Computed values

With hybrid DFT (HSE06), we obtain for GaAlN2 [R3m] (+2% biaxial strain in the (0001) plane, other dimensions held) a calculated minimum direct band gap of 3.741 eV.
Calculations on hexagonal SrHOBr [P6₃mc] with DD-r2SCANH yield a calculated minimum direct band gap of 7.506 eV.
When CaMoO4 (I41/a) is measured, the band gap is 4.76 eV (single crystal, optical absorption edge). With hybrid DFT (HSE06), we obtain for tetragonal CaMoO₄ (calcium molybdate) [P4/nbm] a calculated minimum direct band gap of 4.356 eV.
Calculations on MgLa2ZrO6 [R3] with DD-RSH-CAM yield a calculated minimum direct band gap of 7.510 eV.
Calculations on BaYSe2F [P4/mmm] (-2% biaxial strain in the (001) plane) with DFT (r2SCAN) yield a calculated minimum direct band gap of 2.259 eV.
Calculations on tetragonal Zn₅S₃Se₂ [I-4m2] with DFT (r2SCAN) yield a calculated minimum direct band gap of 2.235 eV.
Calculations on CH4 [I-43m] with vdW-DF-C09 yield a calculated minimum direct band gap of 7.678 eV.
With HISS, we obtain for monoclinic Fr₆H₂BrCl₃ [Cm] ((100)-plane biaxial strain: -1.5%) a calculated minimum direct band gap of 4.024 eV, an E_strained − E_unstrained of 0.958 meV/atom and an average in-plane normal stress (+ tensile, − compressive) of -0.245 GPa.
Calculations on rhombohedral MgHgZn₂Se₄ [R3m] with DFT (r2SCAN) yield a calculated minimum direct band gap of 0.836 eV.
With DFT-PBEsol, we obtain for Mg3Hg3S4Se2 [P3m1] (remark: doubtful: the gap is so narrow that the bands may be crossed or inverted) a calculated minimum direct band gap of 0.028 eV.
With HISS+SOC, we obtain for InGa2PAs2 [P3m1] a calculated minimum direct band gap of 1.056 eV.
With optB88-vdW, we obtain for rhombohedral Al₂GaAs₃ [R3] (with the lattice vectors of Al₂GaP₃) a calculated minimum direct band gap of 1.520 eV.